Q: What does rVV10 give for Ge3BrI5 (P3m1)?
A: The shear modulus (Hill average) is 9.61 GPa, the Young's modulus (Hill average) is 24.87 GPa, the elastic constant C11 is 39.98 GPa, the elastic constant C12 is 14.11 GPa and the elastic constant C13 is 11.72 GPa.

Q: What does DFT (PBE) give for Y11Ni4In9 (Cmmm)?
A: The formation energy is -0.55 eV per atom.

Q: What does DFT (PBEsol) give for ordered In0.5Al0.5P0.5Sb0.5 (Pmm2) (under uniaxial strain of -1.2% in the [001] direction) (remark: without LO-TO splitting)?
A: The highest zone-center phonon frequency is 368 cm⁻¹.

Task: estimate the DFT (PBE) result for niobium diantimonide (C2/m) ((010) biaxial strain, ε = -2.4%).
Answer: density of states within about 0.2 eV of the Fermi level 0.174 states/eV per atom, energy relative to the unstrained cell 18.53 meV/atom and mean in-plane stress, positive in tension -5.420 GPa

Task: estimate the PBE0@PBE result for strontium fluoride (Pnma) (shear strain of +3.6% between the [001] and [010] directions).
Answer: theoretical band gap 9.88 eV

Q: What does revPBE give for CaCdF4 (P4/mmm)?
A: The hole mass (harmonic mean over directions) is 2.080 m_e.

Task: estimate the DFT-LDA result for Sn2PbSi (R3m).
Answer: density of states within about 0.2 eV of the Fermi level 0.161 states/eV per atom and mean Fermi velocity 6.151 10⁵ m/s

Task: estimate the r2SCAN meta-GGA result for NbTa6C7 (R-3m).
Answer: volume 11.2 Å³ per atom

Q: What does PET-OMat-S (machine-learned potential) give for Ni3Pt (C2/m) (under uniaxial strain of +0.5% in the [001] direction)?
A: The energy relative to the unstrained cell is 0.202 meV/atom and the uniaxial stress, positive in tension is 1.107 GPa.

Task: estimate the DFT (PBEsol) result for Nb3Mg (Fm-3m).
Answer: volume 17.9 Å³ per atom

Q: What does DFT (PBE) give for HfZrO4 (P-4m2) (+3% uniaxial strain along [001])?
A: The mean electron effective mass is 0.98 electron masses.

Q: What does GFN1-xTB (tight binding) give for copper(II) chloride (Fm-3m)?
A: The density of states within about 0.2 eV of the Fermi level is 2.672 states/eV per atom and the mean Fermi velocity is 0.674 10⁵ m/s.

Q: What does r2SCAN meta-GGA give for Sn2ScKO6 (Amm2)?
A: The density is 5.219 g/cm³, the mean distance to the nearest neighbour is 2.094 Å, the lattice constant a is 8.048 Å, the lattice constant b is 5.641 Å, the lattice constant c is 5.851 Å and the mean distance from the Sn site to its 6 nearest neighbours is 2.049 Å.

Task: estimate the PBE+D3 result for ordered Cd0.5Hg0.5I2 (P-4m2) ((001) biaxial strain, ε = -0.75%).
Answer: lowest optical phonon at the zone centre (negative if imaginary) 15.98 cm⁻¹

Q: What does MACE-MPA-0 (machine-learned potential) give for ordered In0.75Ga0.25Te (I422) (under uniaxial strain of -1.6% in the [001] direction)?
A: The volume is 32.4 Å³ per atom.

Q: What does rev-vdW-DF2 give for ordered ReSe0.5Te1.5 (P2_1/m)?
A: The density of states within about 0.4 eV of the Fermi level is 0.535 states/eV per atom.

Task: estimate the rigid-ion Morse (force field) result for GeSi3O8 (C2) (+1.2% uniaxial strain along [010]).
Answer: volume 14.8 Å³ per atom

Q: What does PET-OMAD-S+D3(BJ) (machine-learned potential) give for wurtzite indium antimonide (P6_3mc) ((0001) biaxial strain, ε = -1%) (remark: without LO-TO splitting)?
A: The highest zone-center phonon frequency is 186 cm⁻¹.
Experimentally, unstrained InSb (zinc blende, F-43m) has a highest zone-centre phonon of 180 cm⁻¹ (Raman spectroscopy).

Q: What does DFT (PBE) give for Mg4As2O9 (P-3c1) (P-3c1 order with 50% unlike pairs)?
A: The lattice constant a is 5.068 Å, the lattice constant c is 13.71 Å, the density is 4.258 g/cm³ and the mean distance to the nearest neighbour is 1.902 Å.

Task: estimate the PET-OMAD-S (machine-learned potential) result for PtPd5Ge3 (Amm2) ((001) biaxial strain, ε = +1.5%).
Answer: volume 15.0 Å³ per atom

Task: estimate the LAK result for copper aluminum ditelluride (P3m1).
Answer: volume 29.1 Å³ per atom

Task: estimate the DFT (PBEsol) result for VNbTi2O8 (Cmm2) (pressurized to 6 GPa).
Answer: net magnetic moment 0.16 μB per atom

Task: estimate the DFT-LDA result for a two-dimensional crystal of molybdenum disulfide.
Answer: electron affinity 4.31 eV

Task: estimate the DFT (PBEsol) result for SnGe2S3 (P3m1) (remark: doubtful).
Answer: Poisson's ratio (Hill average) 0.248

Task: estimate the rev-vdW-DF2 result for a sheet of MoSnS2Se2.
Answer: density of states within about 0.2 eV of the Fermi level 0.576 states/eV per atom

Q: What does HSE06@PBE give for PtK2C2 (P-3m1) (under uniaxial strain of +1% in the [11-20] direction)?
A: The theoretical smallest direct gap is 1.727 eV.

Task: estimate the PBEsol+D3 result for defect stannite zinc indium selenide (I-42m).
Answer: formation energy -0.58 eV per atom

Q: What does BLYP+U give for HgNiF3 (Pm-3m) (ferromagnetic (111) planes stacked antiferromagnetically)?
A: The density of states within about 0.4 eV of the Fermi level is 0.341 states/eV per atom and the largest spin moment on one atom is 1.847 μB.

Q: What does MACE-MPA-0 (machine-learned potential) give for zinc blende gallium arsenide ((110) biaxial strain, ε = -0.75%) (remark: without LO-TO splitting)?
A: The highest zone-center phonon frequency is 252 cm⁻¹.
In experiments on unstrained GaAs (F-43m), the highest zone-centre phonon is 268.2 cm⁻¹ (far-infrared ellipsometry).

Task: estimate the DFT-LDA result for LiCaHfNbO6 (F-43m).
Answer: formation energy -3.22 eV per atom

Task: estimate the DFT (PBE) result for HfBaH6 (R-3m) (pressurized to 3 GPa).
Answer: density of states within about 0.2 eV of the Fermi level 0.078 states/eV per atom

Task: estimate the PBE+U result for GdMgGe2 (I4_1/amd).
Answer: largest spin moment on one atom 6.940 μB